DFT results

Calculations on PtPb (P63/mmc) with OFR2 yield a formation energy of -0.3 eV/atom. In experiments on it, the formation enthalpy is -69.39 kJ/mol (high-temperature direct synthesis calorimetry).
Calculations on hexagonal LaBr3 (P63/m) with AM05 yield a formation energy of -2.0 eV/atom. In the lab, it shows a formation enthalpy of -907.2 kJ/mol.
Calculations on orthorhombic dimolybdenum carbide with vdW-DF3-opt2 yield a lattice constant a of 4.727 Å, a lattice constant b of 6.039 Å and a lattice constant c of 5.201 Å. Experiment gives Mo2C (Pbcn) a = 4.737, b = 6.032, c = 5.202 Å (powder XRD, on the paper's own axes).
With B3LYP, we obtain for AuCu3-type uranium trialuminide a volume of 21 Å³/atom. In experiments on it, the volume is 19.23 Å³/atom (diffraction).
With BLYP, we obtain for calcium metagermanate perovskite (Pnma) a volume of 11 Å³/atom. In the lab, CaGeO3 (Pnma) shows a volume of 10.32 Å³/atom (diffraction).
Calculations on sulvanite copper niobium sulfide (P-43m) with r²SCAN+D4 yield a volume of 20 Å³/atom. In the lab, it shows a volume of 20.80 Å³/atom (294 K, diffraction).
Calculations on chromium(III) oxychloride (Pmmn) with r²SCAN0 yield a spin moment of Cr of 2.48 μB.
With r²SCAN0, we obtain for Th3Si2 (P4/mbm) a volume of 26 Å³/atom. In experiments on it, the volume is 25.50 Å³/atom (diffraction).
Calculations on indium(III) bromide (C2/m) with SCAN yield a lattice constant a of 6.790 Å, a lattice constant b of 11.754 Å, a lattice constant c of 6.846 Å and a cell angle β of 108.65 degrees. In the lab, it shows a = 6.646, b = 11.641, c = 6.633 Å (diffraction, on the paper's own axes).
With OFR2, we obtain for orthorhombic Fe7C3 (Pnma) a net magnetic moment of 1.3 μB/atom.
Calculations on fluorite-type SrCl2 (Fm-3m) (on the r2SCAN+rVV10 structure) with HSE06 hybrid DFT (remark: on the structure from r²SCAN+rVV10) yield an electronic permittivity of 2.76. Experimentally, it has an electronic permittivity of 2.72 (fluorite).
With LAK, we obtain for manganese phosphorus triselenide (R-3) a formation energy of -0.5 eV/atom.
With DFT (PBEsol), we obtain for Ba2B10O17 (P-1) (remark: it relaxed far from the starting structure) a volume of 11 Å³/atom. Measurements on Ba2B10O17 (P-1) find a volume of 10.64 Å³/atom (296 K, diffraction).
With vdW-DF3-opt2, we obtain for monoclinic Ni3Ta a volume of 12 Å³/atom. Measurements on Ni3Ta (Pmmn) find a volume of 12.22 Å³/atom (diffraction).
With r²SCAN-L, we obtain for cubic cesium lead trichloride a lattice constant a of 5.665 Å. Measurements on CsPbCl3 (Pm-3m) find a = 5.61 Å (cubic perovskite).
With r²SCAN0, we obtain for L21 AlHfPd2 a volume of 16 Å³/atom.